DFT results

HSE06+D3(BJ) gives Ta2NbVS8 (Pmm2) (remark: doubtful: the cell isn't fully relaxed) a density of states within about 0.4 eV of the Fermi level of 0.155 states/eV per atom, a spin polarisation near the Fermi level of -52.91 % and a largest spin moment on one atom of 1.461 μB.
r²SCAN gives MgCd2Sn2Se5 (R3m) a volume of 24.2 Å³/atom.
HSE predicts that spinel titanium disulphide has a volume of 19.6 Å³/atom. In experiments on TiS2 (C2/m), the volume is 39.12 Å³/atom (diffraction).
vdW-DF2 gives β-TaNO (-2% equibiaxial strain in (001)) a volume of 11.2 Å³/atom. Experimentally, unstrained TaNO (P21/c) has a volume of 10.76 Å³/atom (diffraction).
rigid-ion Morse (force field) predicts that Li2SnO3 (Cmmm) (-1.2% uniaxial strain along [100]) has an energy relative to the unstrained cell of 1.386 meV/atom and a uniaxial stress, positive in tension of -3.611 GPa.
r²SCAN predicts that Rb2NaGaI4 (P2/m) has a lattice constant a of 8.510 Å, a lattice constant b of 4.896 Å, a lattice constant c of 8.615 Å, a density of 3.776 g/cm³, a mean distance to the nearest neighbour of 3.406 Å and a β of the conventional cell of 109.1 °.
WC predicts that Ti6PdSb (Pm-3) has a density of states within about 0.2 eV of the Fermi level of 1.037 states/eV per atom.
HSE gives MgZrNi4 (F-43m) a density of states within about 0.2 eV of the Fermi level of 0.420 states/eV per atom, a shear modulus (Hill average) of 70.04 GPa, a Young's modulus (Hill average) of 183.6 GPa, an elastic constant C11 of 230.8 GPa, an elastic constant C12 of 127.3 GPa and an elastic constant C44 of 85.79 GPa.